DFT results

We ran GGA-PBE on Mn$_2$OTe [P3m1, #156] (remark: doubtful) and found that its ΔH$_f$ is -0.56 eV atom⁻¹.
Experiment gives CoSi (cubic, P213) a density of 6.6 g/cm³. We ran GGA-PBE on CoSi [Pnma] and found that its ρ$_{calc}$ is 6.201 g/cm3, its average nearest-neighbor distance is 2.281 Å, its lattice constant a is 5.331 Å, its unit-cell parameter b is 2.915 Å, its unit-cell edge length c is 5.999 Å and its average Co-site bond length (10 nearest neighbors) is 2.501 Å.
We ran PET-OMat-S (machine-learned potential) on Al3V2As3 [R32] (remark: without LO-TO splitting) and found that its top zone-centre optical mode is 381 cm⁻¹.
When rhombohedral Bi₂RuLaO₆ [No. 146] is calculated with MACE-MPA-0 (machine-learned potential), the bulk modulus B$_0$ is 91 GPa.
Experimentally, Bi2Te3 (R-3m) has a highest zone-centre phonon of 138.7 cm⁻¹ (rhombohedral tetradymite-type, single crystal, 15 K, polarized Raman). When Bi$_2$Te$_3$ [R$\bar{3}$m, #166] is calculated with PBE+D3(BJ) (remark: without LO-TO splitting), the top zone-centre optical mode is 141 cm⁻¹.
When Mg$_2$HgSeTe$_2$ [P3m1, #156] is calculated with SevenNet-0 (machine-learned potential), the elastic stiffness coefficient c$_{44}$ is 11.28 GPa, the Poisson's ratio (Voigt–Reuss–Hill average) is 0.351, the longitudinal acoustic velocity (polycrystalline average) is 3.233 km s⁻¹, the polycrystalline shear wave velocity is 1.550 km s⁻¹ and the elastic Debye temperature θ$_D$ is 162.2 K.
We ran HSE on a sheet of Sn3S2Se4 and found that its calculated electronic band gap is 1.69 eV.
We ran rSCAN on zinc blende HfC and found that its cell volume per atom is 15.9 Å³ per atom.
When a sheet of BiSbTe$_3$ (+0.8% in-plane biaxial strain) is calculated with HSEsol (remark: doubtful), the ionization potential (IP) is 5.57 eV.
When Hf$_2$TiC$_3$ [Immm, #71] is calculated with PET-OMAD-S (machine-learned potential), the minimum optical phonon frequency ω$_{min}$ at the Γ point (imaginary modes negative) is 148.8 cm⁻¹.
When WTeO$_6$ [P4mm, #99] is calculated with GGA-PBE (remark: doubtful), the ρ$_{calc}$ is 6.053 g/cm3, the lattice constant a is 5.380 Å, the unit-cell edge length c is 3.861 Å and the average Te-site bond length (5 nearest neighbors) is 1.914 Å.
When Lu$_2$CoZrO$_6$ [Fm$\bar{3}$m, #225] is calculated with r²SCAN+rVV10, the electronic DOS in a window of about ±0.2 eV centered on the Fermi energy is 0.428 states/eV per atom, the spin polarisation near the Fermi level is -97.16 % and the maximum site-projected spin moment is 2.558 μ_B.
We ran PET-OMat-S (machine-learned potential) on Na$_2$MgSe$_2$ [Ibam, #72] (+1.2% uniaxial strain parallel to [001]) and found that its cell volume per atom is 26.3 Å³ per atom.
When MnCoSn$_2$O$_6$ [R3, #146] ((0001) biaxial strain, ε = -1.5%) is calculated with rigid-ion Morse (force field) (remark: not the ground state), the cell volume per atom is 11.3 Å³ per atom.
We ran PET-OMat-S (machine-learned potential) on Ba$_2$RuTaO$_6$ [Fm$\bar{3}$m, #225] (+3% uniaxial strain parallel to [001]) and found that its strain energy E$_s$ is 7.182 meV per atom and its uniaxial tensile stress (negative in compression) is 5.495 GPa.
We ran GGA-PBEsol on Ba2InPO6 [P4/mmm] (remark: without LO-TO splitting) and found that its top zone-centre optical mode is 1028 cm⁻¹.
When W$_2$MoReS$_8$ [P3m1, #156] (+1.2% uniaxial strain parallel to [11$\bar{2}$0]) is calculated with PBE+D3(BJ), the electronic DOS in a window of about ±0.4 eV centered on the Fermi energy is 0.253 states/eV per atom, the strain energy E$_s$ is 1.381 meV per atom and the uniaxial tensile stress (negative in compression) is 2.060 GPa.
We ran GGA-PBEsol on a sheet of CrOBr (remark: without LO-TO splitting) and found that its top zone-centre optical mode is 597 cm⁻¹.
We ran r²SCAN on Rb$_3$NbO$_8$ [I$\bar{4}$2m, #121] (remark: doubtful) and found that its harmonic mean of the directional hole effective masses is 4.437 mₑ.
When Fe$_2$GaO$_4$ [Imma, #74] ((100) biaxial strain, ε = -1%) is calculated with WC (remark: doubtful), the electronic DOS in a window of about ±0.4 eV centered on the Fermi energy is 0.529 states/eV per atom and the spin polarisation near the Fermi level is 8.87 %.
When Na$_6$NAs [P$\bar{6}$m2, #187] is calculated with PET-OMat-S (machine-learned potential) (remark: without LO-TO splitting), the top zone-centre optical mode is 263 cm⁻¹.
When unstrained MnSi (P213) is measured, the band gap is 0 eV (a metal, no gap). We ran GGA-PBE on B20 MnSi ((111) biaxial strain, ε = +2%) and found that its calculated electronic band gap is 0.00 eV.
When Fe$_3$Co$_8$Pd [P2/m, #10] is calculated with EAM (force field), the bulk modulus B$_0$ is 160 GPa.
We ran PBE+U on Li$_2$MnV$_2$O$_7$ [Cmcm, #63] and found that its cell volume per atom is 10.2 Å³ per atom.